Computed values

[MACE-MPA-0 (machine-learned potential)] Ge₂ZrSnO₆ in P4/mmm, no. 123: B0 = 157 GPa
[GGA-PBE] Co2SiO4 in Fd-3m, -2% uniaxial strain along [001]: net spin moment = 0.9 μB per atom
[GW (G0W0 from PBE)] rock-salt lead telluride in Fm-3m, no. 225: theoretical direct band gap = 1.058 eV [experiment: smallest direct gap 0.32 eV (rocksalt, 300 K, direct)]
[GGA-PBE] WNb3 in P4/mmm, on the lattice of WMo3: B0 = 289 GPa
[revTPSS] cubic perovskite lanthanum scandate in Pm-3m, no. 221 (remark: doubtful: it includes the strain energy of another functional's geometry): formation energy per atom = -3.4 eV/atom
[GGA-PBEsol] Ga₃PAs₂ in P3m1, no. 156, fixed In₃PAs₂ cell: theoretical energy band gap = 0.0 eV
[GGA-PBE] TbAs (terbium arsenide) in I4/mmm, no. 139, fixed TbP cell: maximum atom-resolved spin moment = 5.777 Bohr magnetons [experiment: unstrained TbAs (Fm-3m): ordered moment 7.7 μB (for Tb, at a low temperature, by neutron diffraction)]
[PBE0] Sc₂Al₃BN₆ in Cm, no. 8: theoretical direct band gap = 5.000 eV
[PBE+U] Cr₅Tl₇O₁₂ in C2/m, no. 12: formation energy per atom = -1.6 eV/atom
[GGA-PBEsol] Bi₂Te₂Se, sheet, +1.5% in-plane biaxial strain: electron band mass = 0.08 m_0
[GGA-PBE] SrMg2Sb2 in P-3m1: ε(0) = 16
[PET-OMat-S (machine-learned potential)] Cd₄SSeTe₂ in Pm, no. 6, +3% biaxial strain parallel to (001), zero out-of-plane strain: lowest zone-center optical phonon frequency (negative if imaginary) = 30.55 cm^-1
[GGA-PBE] Co8NiB2Si4 in I-42m: unit cell dimension a = 8.560 Å, length of lattice vector c = 4.154 Å
[MACE-MPA-0 (machine-learned potential)] B₃PAsSb in P3m1, no. 156 (remark: without LO-TO splitting): top zone-centre optical mode = 585 cm^-1
[rev-vdW-DF2] GeInSb₃Te₇ in P3m1, no. 156: volume = 31 A^3/atom
[DFT-LDA] Co₃PtSi₈ in Cmmm, no. 65, at a pressure of 4 GPa: N(E) within ~0.4 eV of EF = 0.285 states/eV per atom